Computed values

Within r2SCAN0, hexagonal CrH in P63/mmc is found to have a C33 of 160 GPa, a C44 of 60.0 GPa and a C66 of 75.2 GPa.
As measured, LaNi5 (P6/mmm) has a C33 of 230 GPa (hexagonal) and a C44 of 59.9 GPa (hexagonal). CaCu5-type LaNi5 in P6/mmm was studied in revPBE, where its C33 equals 244 GPa, its C44 equals 59.0 GPa and its C66 equals 45.3 GPa.
Within LAK, orthorhombic beryllium silicon nitride in Pna2_1 is found to have a C33 of 542 GPa, a C44 of 174 GPa and a C66 of 203 GPa.
Within BEEF-vdW, pyrite-type nickel disulfide is found to have a C33 of 137 GPa, a C44 of 53.7 GPa and a C66 of 53.7 GPa.
In the lab, BaTiO3 (Pm-3m) shows a C44 of 108 GPa (cubic, single crystal, paraelectric phase). Within rVV10, cubic BTO in Pm-3m is found to have a C33 of 288 GPa, a C44 of 121 GPa and a C66 of 121 GPa.
Within r2SCAN+rVV10, spinel MnFe2O4 in Fd-3m is found to have a C33 of 228 GPa, a C44 of 80.6 GPa and a C66 of 80.6 GPa.
Within HSE06+D3, Bi2Ge3O9 in P63/m is found to have a C33 of 81.1 GPa, a C44 of 31.5 GPa and a C66 of 48.8 GPa.
B2 RuAl in Pm-3m was studied in RPBE, where its C33 equals 303 GPa, its C44 equals 120 GPa and its C66 equals 120 GPa.
Within HSE06+D3, half-Heusler ZrNiSn in F-43m is found to have a C33 of 290 GPa, a C44 of 83.4 GPa and a C66 of 83.4 GPa.
Within BLYP, CeOs4P12 in Im-3 is found to have a C33 of 294 GPa, a C44 of 109 GPa and a C66 of 109 GPa.
tetragonal CsPb2Br5 in I4/mcm was studied in SCAN, where its C33 equals 15.8 GPa, its C44 equals 9.2 GPa and its C66 equals 16.3 GPa.
As measured, SnS2 (P-3m1) has a C33 of 39 GPa (2H (also labelled 1T), trigonal berndtite, single crystal, 295 K, rho*v_L^2 from time-domain Brillouin scattering velocity). Within DFT (PBEsol), 1T-tin(IV) sulfide is found to have a C33 of 11.2 GPa, a C44 of 5.6 GPa and a C66 of 45.5 GPa.